DFT results

## orthorhombic thorium diarsenide (ThAs2) (space group Pnma, #62)
r2SCAN meta-GGA results
volume per atom: 24.3 A^3/atom
lab value: ThAs2 (P4/nmm): volume = 23.86 Å³/atom (diffraction)

## trigonal ordered EuIn1.5Al0.5 (space group P3m1, #156)
r2SCAN meta-GGA results
volume per atom: 26.9 A^3/atom